Q: What does PBEsol+D3(BJ) give for tetragonal ordered Sn0.75Si0.25 in #115 (uniaxial strain ∥ [110]: -0.8%)?
A: The volume is 30.2 Å^3/atom.

Q: What does optB88-vdW give for 1T-PtSe2 in P-3m1 (remark: doubtful: it relaxed to a cell whose proportions differ from the given one's by over 8%)?
A: The volume is 22.2 Å^3/atom.
In the lab, PtSe2 (P-3m1) shows a volume of 20.18 Å³/atom (diffraction).